Calculated properties

triclinic RuSnIn14La16O48 (P-1) / HSEsol / theoretical bandgap: 2.09 eV
γ-GaSe (R3m) / HSE06+D3 / theoretical bandgap: 1.74 eV [measured: band gap = 2.0 eV]
rhombohedral Sc4Au3AgO8 (R-3m) / r2SCAN meta-GGA / formation energy from the elements: -2.46 eV atom⁻¹
orthorhombic Pd4Mg (Cmmm) / r2SCAN meta-GGA / total magnetic moment per atom: 0.00 μB per atom